Calculated properties

compound & space group & case & theory & remark & result & measured \\
\hline
BaCd$_2$P$_2$ & P$\bar{3}$m1, trigonal & - & PET-OMat-S (machine-learned potential) & - & shear modulus (Hill average) 29.96 GPa; Young's modulus (Hill average) 74.85 GPa; elastic constant C11 95.60 GPa; elastic constant C12 28.30 GPa; elastic constant C13 29.07 GPa; elastic constant C33 84.17 GPa & - \\
aluminum monoxycarbide & P$\bar{6}$m2, hexagonal & at 3 gigapascals & DFT (r2SCAN) & without LO-TO splitting & top optical phonon 796 cm⁻¹ & - \\
rock-salt MgS & Fm-3m & - & PET-OMAD-S (machine-learned potential) & - & volume 17.4 Å³ per atom & volume = 17.61 Å³/atom (diffraction) \\
ordered W$_{0.5}$Mo$_{0.5}$S$_{0.5}$Te$_{1.5}$ & P3m1, trigonal & uniaxial [11$\bar{2}$0] strain of -1% & rev-vdW-DF2 & - & lattice constant a 3.432 Å; lattice constant c 13.70 Å; density 8.308 g/cm³; mean distance to the nearest neighbour 2.628 Å; shortest distance from S to its first shell of neighbours 2.455 Å; longest distance from S to its first shell of neighbours 2.463 Å & - \\
BiTaBr$_8$ & P2/m, monoclinic & - & PET-OMat-S+D3(BJ) (machine-learned potential) & without LO-TO splitting & top optical phonon 249 cm⁻¹ & - \\
W$_3$NbS$_5$Se$_3$ & P3m1, trigonal & - & r2SCAN+D3(BJ) & - & density 7.510 g/cm³; mean distance to the nearest neighbour 2.453 Å; lattice constant a 3.254 Å; lattice constant c 25.11 Å; mean distance from the Nb site to its 6 nearest neighbours 2.503 Å & - \\
Na4SnO3 & Cc & - & PBEsol0 & - & calculated band gap 3.32 eV & - \\
Ti$_3$VO$_8$ & Immm, orthorhombic & uniaxially strained by +1% along [010], zero transverse strain & DFT-PBE & doubtful & density of states within about 0.4 eV of the Fermi level 0.282 states/eV per atom; spin polarisation near the Fermi level 91.16 % & - \\
HfCrN$_2$ & P$\bar{6}$m2, hexagonal & - & DFT (LDA) & - & density of states within about 0.2 eV of the Fermi level 0.544 states/eV per atom; mean Fermi velocity 2.690 10⁵ m/s; spin polarisation near the Fermi level 35.10 %; largest spin moment on one atom 1.699 μB & - \\
rhombohedral LaGaO3 & R-3c & -0.75% biaxial strain in the (0001) plane & DFT-PBEsol & without LO-TO splitting & top optical phonon 711 cm⁻¹ & - \\
Ba$_2$ZrSnO$_6$ & P4/mmm, tetragonal & uniaxial [110] strain of -1% & DFT-PBEsol & - & energy relative to the unstrained cell 1.273 meV/atom; uniaxial stress, positive in tension -2.747 GPa & - \\
K$_2$AgCoF$_6$ & Fm$\bar{3}$m, cubic & - & DFT-PBEsol & - & density of states within about 0.2 eV of the Fermi level 0.980 states/eV per atom; spin polarisation near the Fermi level -70.79 %; largest spin moment on one atom 2.746 μB & - \\
MgRuSb$_2$ & R3m, rhombohedral & - & PET-OMat-S (machine-learned potential) & doubtful: it relaxed to a cell whose proportions differ from the given one's by over 8%; without LO-TO splitting & top optical phonon 248 cm⁻¹ & - \\
Ga2AlP3 & P3m1 & - & DFT (LDA) & - & static permittivity 11.8 & - \\
high quartz (silica) & - & - & DFT-PBEsol & - & volume 14.0 Å³ per atom & volume = 13.23 Å³/atom (diffraction) \\
ZrTe$_2$I$_2$ & - & isolated sheet & r2SCAN+SOC & doubtful: it includes the strain energy of another functional's geometry & energy of formation -0.93 eV per atom & - \\
B1 zirconium nitride & - & -1.2% isotropic strain within the (001) plane & WC & - & density of states within about 0.2 eV of the Fermi level 0.329 states/eV per atom; mean Fermi velocity 10.16 10⁵ m/s & - \\
BiSbSe$_2$Te & R3m, rhombohedral & -1.2% isotropic strain within the (0001) plane & DFT (LDA) & without LO-TO splitting & top optical phonon 186 cm⁻¹ & unstrained BiSbSe2Te (R3m): highest zone-centre phonon = 186.6 cm⁻¹ (5 K, polarised Raman scattering) \\
rutile germanium dioxide & P4$_2$/mnm, tetragonal & uniaxial [100] strain of -0.8% & DFT-PBE & without LO-TO splitting & top optical phonon 790 cm⁻¹ & unstrained GeO2 (rutile-type, P42/mnm): highest zone-centre phonon = 873 cm⁻¹ (300 K, micro-Raman spectroscopy) \\
Ga$_2$AlN$_2$Sb & Cm, monoclinic & - & DFT-PBE & - & energy of formation -0.30 eV per atom & - \\
Ti7NiSi8 & Pm & - & DFT (LDA) & - & density of states within about 0.4 eV of the Fermi level 0.581 states/eV per atom & - \\
Al$_2$InN$_3$ & P$\bar{3}$m1, trigonal & - & DFT (r2SCAN) & - & energy of formation -0.80 eV per atom & - \\
dimolybdenum phosphide & I4$_1$/amd, tetragonal & - & DFT-PBE & - & lattice constant a 4.783 Å; lattice constant c 8.189 Å; density 7.902 g/cm³; mean distance to the nearest neighbour 2.429 Å & - \\
Ag$_{11}$CuSn$_4$ & Fmm2, orthorhombic & +1.5% isotropic strain within the (010) plane & DFT-PBE & - & calculated band gap 0.00 eV & - \\